Calculated properties

AM05 run on indium antimonide [Pmna, #53] finished: mean density of states in a window of roughly ±0.4 eV centred on E_F = 0.512 states/eV per atom
GFN1-xTB (tight binding) run on Be4ZnSe5 (beryllium zinc selenide) [I-4m2, #119] finished: V/N = 18.4 Å^3/atom
PBEsol run on intermetallic Cu3Al5 [C2/m, #12], at 4 GPa finished: V/N = 13.6 Å^3/atom
PBEsol run on NaAc2FeO6 (sodium actinium iron oxide) [Fm-3m, #225] (remark: not the ground state) finished: bulk elastic modulus = 149 GPa
v2-sregTM run on Co2Ga2Se5 (cobalt gallium selenide) [P-3m1, #164] (remark: doubtful) finished: mean density of states in a window of roughly ±0.2 eV centred on E_F = 0.242 states/eV per atom
PBEsol run on SiC2N4 [Pn-3m, #224], (001) plane strained biaxially by +2% finished: energy relative to the unstrained structure = -0.185 meV per atom, average of the two in-plane principal stresses (tension taken as positive) = -0.152 GPa
PET-OMat-S+D3(BJ) (machine-learned potential) run on Na4HgP2 (sodium mercury phosphide) [R-3m, #166], uniaxial strain ε = -0.75% along [0001] finished: V/N = 25.0 Å^3/atom; vs expt.: unstrained Na4HgP2 (R-3m): volume = 26.32 Å³/atom (diffraction)
PBEsol run on Mn5Co3B8 (manganese cobalt boride) [Cm, #8] finished: spin polarization near the Fermi level = -17.38 %, maximum local spin moment = 1.802 μB
rev-vdW-DF2 run on Zn2CrS4 (zinc chromium sulfide) [P1, #1] (remark: not the ground state) finished: V/N = 21.1 Å^3/atom
MS2 run on Sn3GeSi10 [R3m, #160] finished: CBM effective mass = 0.31 m_e
r2SCAN run on C4H14Br2CoN2O6 [P21/c, #14], in the unit cell of C4H14Cl2CoN2O6 finished: magnetization M = 0.10 μ_B/atom
RPA@PBEsol run on titanium nitride [I4/mmm, #139] (remark: doubtful: it includes the strain energy of another functional's geometry) finished: ΔE_f = -1.74 eV atom⁻¹; vs expt.: TiN (face-centred cubic, Fm-3m): formation enthalpy = -336.6 kJ/mol (298 K)